| compound | space group | case | method | result | measured |
|---|---|---|---|---|---|
| wurtzite BN | - | under biaxial strain of +0.8% in the (10$\bar{1}$0) plane | DFT-PBEsol | volume 6.0 Å³/atom | unstrained BN (F-43m): volume = 5.91 Å³/atom (diffraction) |
| Fe2 La1 O6 Ti1 | P3m1, #156 | - | r2SCAN+rVV10 | magnetic moment 0.90 μB/atom | - |